Simulation summary

Compound, Symmetry, System, Theory, Remark, Result, experimental value
ZnGeN2, "R-3m, rhombohedral", -, PET-OMat-S (machine-learned potential), -, volume 9.9 Å³ per atom, ZnGeN2 (Pna21): volume = 11.40 Å³/atom (diffraction)
intermetallic TaGa2, "P6/mmm, hexagonal", -, GGA-PBEsol, -, calculated density 11.30 g/cm^3; avg. NN distance rNN 2.628 Å; length of lattice vector a 4.466 Å; unit cell dimension c 2.726 Å; mean distance between the gallium site and the 3 closest atoms 2.578 Å, -
hafnium niobium carbide (HfNbC2), "P-3m1, trigonal", -, GGA-PBEsol, -, heat of formation -0.34 eV per atom, -
hexagonal VB2, -, "under uniaxial strain of +1.5% in the [11-20] direction, other dimensions fixed", r²SCAN, -, lowest ω_opt(Γ) (< 0 if imaginary) 457.8 1/cm; electron-phonon mass enhancement parameter λ 0.331; mean free path le of conduction electrons at 300 K 8.955 nm, -
CoCuAl2, Fm-3m, -, r²SCAN, -, heat of formation -0.33 eV per atom, -
cadmium oxide (CdO), "Fm-3m, cubic", -, LDA (VWN), doubtful, density of states N(E) averaged over approximately EF ± 0.4 eV 0.048 states/eV per atom, -
PtIn2, Fm-3m, -, r²SCAN, -, electron-phonon mass enhancement parameter λ 0.338; mean free path le of conduction electrons at 300 K 17.27 nm, -
magnesium titanium oxide (Mg2TiO4), "Fd-3m, cubic", fixed Mg2SiO4 cell, GGA-PBEsol, -, me* 2.00 m_e, -
cubic CdS, "F-43m, cubic", -1.2% isotropic strain within the (001) plane, GGA-PBEsol, -, lowest ω_opt(Γ) (< 0 if imaginary) 235.1 1/cm; mean phonon thermal conductivity κph at a temperature of 300 K 14.83 W/(m·K); lattice thermal conductivity κ⊥ (normal to c) at 300 K 14.56 W/(m·K); lattice thermal conductivity κL along c at 300 K 15.37 W/(m·K); lattice thermal conductivity (κxx + κyy + κzz)/3 at 300 K with one isotope per element 15.67 W/(m·K), "unstrained CdS (P63mc): thermal conductivity = 20 W/(m K) (300 K, approximate), thermal conductivity = 20 W/(m K) (along c, 300 K); unstrained CdS (greenockite, P63mc): thermal conductivity = 14 W/(m K) (in the basal plane)"
manganese boride (Mn2B), "I4/mcm, tetragonal", -, GGA-PBEsol, -, density of states N(E) averaged over approximately EF ± 0.2 eV 0.809 states/eV per atom; GH 191.6 GPa; Young's modulus (Voigt–Reuss–Hill average) 485.3 GPa; elastic modulus C11 571.8 GPa; elastic modulus C12 248.7 GPa; elastic modulus C13 234.0 GPa, -
stishovite (SiO2), P42/mnm, "+2% uniaxial strain along [100], other dimensions held", GGA-PBE, -, computed lowest direct band-gap energy E_dir 5.248 eV, "unstrained SiO2 (P42/mnm): optical gap = 8.75 eV (single crystal, 290 K, optical absorption threshold)"
C54 TiSi2, -, +1% isotropic strain within the (001) plane, GGA-PBEsol, -, length of lattice vector a 4.809 Å; lattice parameter b 8.264 Å; unit cell dimension c 8.476 Å; calculated density 4.103 g/cm^3; avg. NN distance rNN 2.526 Å; min. Si–1NN distance 2.520 Å, "TiSi2 (Fddd): a = 4.8, b = 8.268, c = 8.552 Å (diffraction, on the paper's own axes); unstrained TiSi2 (Fddd): density = 4 g/cm³ (300 K)"
scandium aluminum nitride (ScAlN2), "P4/nmm, tetragonal", -, AM05, doubtful: it includes the strain energy of another functional's geometry, heat of formation -1.72 eV per atom, -
zinc-blende BSb, -, -, MS2, -, me* 0.32 m_e, -
D022 VAl3, "I4/mmm, tetragonal", +2% isotropic strain within the (001) plane, LAK, -, mean Fermi velocity ⟨vF⟩ 2.248 10⁵ m/s, -
2H-SnS2, P-3m1, -, r2SCAN+D3(BJ), -, me* 0.43 m_e, -
niobium ruthenium silicide (NbRuSi), "F-43m, cubic", -, LDA, -, heat of formation -0.32 eV per atom, -
BeWO4, F-43m, -, GGA-PBEsol, -, Debye temperature from elastic wave velocities 347.5 K, -
intermetallic Pd2AuAgSn, "P3m1, trigonal", -, r²SCAN, -, volume 18.9 Å³ per atom, -
griceite (LiF), -, -, WC, -, computed lowest direct band-gap energy E_dir 9.064 eV, "band gap = 13.6 eV (direct, at zone centre)"
VZrC2, P-6m2, -, GGA-PBEsol, -, elastic modulus C13 84.69 GPa; elastic modulus C33 551.9 GPa; elastic modulus C44 131.0 GPa; ħω_p (directional average) 3.586 eV; in-plane Drude plasma frequency 2.628 eV; intraband plasma energy for polarisation parallel to the c axis 4.975 eV, -
intermetallic RhPtAl2, "P4/mmm, tetragonal", -, GGA-PBEsol, -, volume 13.7 Å³ per atom, -
silver aluminum telluride (AgAlTe2), "I-42d, tetragonal", -, PET-OMAD-S (machine-learned potential), -, bulk modulus K 47 GPa, -
L12 ScGa3, -, fixed ScAl3 cell, LDA (VWN), -, density of states N(E) averaged over approximately EF ± 0.2 eV 0.433 states/eV per atom, -